Formula  Space group  System  Method  Result  lab value
AuZr2  I4/mmm, no. 139  (100) face, 8.3 Å film  rev-vdW-DF2  electronic density of states near the Fermi level (within about 0.2 eV) 1.013 states/eV per atom  -
4H-GaSe  -  sheet, 1 layer  r2SCAN+D3(BJ)  ionisation energy 6.14 eV  GaSe (P-6m2): ionisation energy = 5.4 eV (ultraviolet photoemission in ultrahigh vacuum)